At the DD-r²SCANH level, SiC2N4 in Pn-3m (remark: doubtful: the step to a band edge, which was taken from another method's bands, may not hold here) shows a computed smallest direct gap of 7.500 eV.

According to rVV10, TaSe<sub>2</sub>H in R3m, #160 has a computed smallest direct gap of 1.827 eV.

At the DD-r²SCANH level, BaCa<sub>2</sub>PAs in P4mm, #99 shows a computed smallest direct gap of 3.012 eV.

At the optB86b-vdW level, Ba<sub>3</sub>Lu<sub>4</sub>O<sub>9</sub> in R3, #146 shows a computed smallest direct gap of 3.419 eV. When Ba3Lu4O9 (R3) is measured, the band gap is 5.64 eV (powder, diffuse reflectance).

According to DD-r²SCANH, Al<sub>3</sub>As<sub>2</sub>Sb in I-4m2, #119 (under biaxial strain of -3% in the (001) plane) has a computed smallest direct gap of 2.077 eV.

According to r2SCAN meta-GGA, K2HgSnSe4 in I-42m (-3% biaxial strain in the (001) plane) has a computed smallest direct gap of 1.912 eV.

According to RS-DDH, Al2GaInP4 in P-42m has a computed smallest direct gap of 2.328 eV.

According to HSE06 hybrid DFT, Ba2AlNbO6 in Fm-3m has a computed smallest direct gap of 4.601 eV, a shear modulus (Hill average) of 104.0 GPa, a Young's modulus (Hill average) of 260.7 GPa, an elastic constant C11 of 267.1 GPa, an elastic constant C12 of 130.6 GPa and an elastic constant C44 of 137.9 GPa.

According to DFT-LDA, Li3N in Pm-3m (+3% uniaxial strain along [001]) has a computed smallest direct gap of 1.724 eV.

At the TPSS level, half-Heusler LiZnN shows a computed smallest direct gap of 0.543 eV. Experiment gives it a band gap of 1.91 eV (at an unstated temperature).

According to r2SCAN meta-GGA, Ba<sub>4</sub>Nb<sub>2</sub>O<sub>9</sub> in P6<sub>3</sub>/m, #176 has a computed smallest direct gap of 4.123 eV.

At the r²SCAN+rVV10 level, MgCdZn2O4 in I-42m shows a computed smallest direct gap of 1.275 eV.

According to HSE06 hybrid DFT, ordered Cs<sub>1.5</sub>Rb<sub>0.5</sub>S in P-4m2, #115 has a computed smallest direct gap of 2.809 eV.

According to HSE06 hybrid DFT, In<sub>6</sub>GaSbAs<sub>6</sub> in R3m, #160 has a computed smallest direct gap of 0.242 eV.

At the r²SCANh level, MgZnTe2 in Pmc21 (+2.4% biaxial strain in the (100) plane, other dimensions held) shows a computed smallest direct gap of 2.461 eV.

At the HSE06 hybrid DFT level, NaAlPH in P6<sub>3</sub>mc, #186 shows a computed smallest direct gap of 3.852 eV.